DFT results

## rhombohedral LaWN3
HSE06 results
theoretical E_gap: 2.08 eV
expt.: band gap = 1.2 eV (powder)

## Sc8N5 (space group R-3m), spin-orbit: if heavy
linear response in r2SCAN results
electron-phonon coupling constant: 0.28

## Ga2SbSe4 (space group P4/nnc)
r2SCAN+rVV10 results
magnetic moment: 0.00 Bohr magnetons per atom

## CaPb6Sn2 (space group Immm)
PBEsol results
300 K nanowire resistivity for a square cross section 8 nm on a side: 68.2 μΩ-cm

## LaPdGa6 (space group P4/mmm)
r2SCAN results
magnetic moment: 0.00 Bohr magnetons per atom

## CaRhIn4 (space group Pmma)
phonons alone in r2SCAN, at 300 K results
electron mean free path λ at 300 K (r2SCAN, with any SOC correction): 17.4 nm
phonon-limited electrical resistivity at 300 K (r2SCAN, including any spin-orbit correction): 18.21 μΩ-cm

## AgCdGaTe3 (space group C222), temperature: 300
HSE06 results
lattice part of the thermal conductivity parallel to c at 300 K (Boltzmann transport theory, HSE06 hybrid DFT): 2.12 W m-1 K-1

## SrCuScTe3 (space group Cmcm)
HSE06 results
theoretical E_gap: 0.92 eV